According to DFT-HSE06, Ca2GeO4 [Pnma] has a calculated Eg (direct) of 5.57 eV, a calculated band gap including spin-orbit coupling of 5.46 eV, a density ρ of 3.54 g/cc and an energy relative to competing phases of -44 meV per atom. Experiment gives it a density of 3.53 g/cm³ (γ, olivine type).

According to r²SCANh, chalcopyrite CuAlS2 has a calculated Eg (direct) of 3.00 eV, a density ρ of 3.49 g/cc and an energy relative to competing phases of -92 meV per atom. Experiment gives it a band gap of 3.49 eV (300 K, optical) and a density of 3.47 g/cm³ (chalcopyrite).